DFT results

As measured, Ge4 Se3 Te1 (alloy, P63mc) has a bulk modulus of 20 GPa (synchrotron powder XRD in a diamond anvil cell). We ran r²SCAN on Ge4 Se3 Te1 in R3m (remark: doubtful: it relaxed to a cell whose proportions differ from the given one's by over 8%) and found that its bulk modulus is 33 GPa.
When Al3 As1 N2 in Cmc2_1 is calculated with MACE-MPA-0 (machine-learned potential), the bulk modulus is 145 GPa.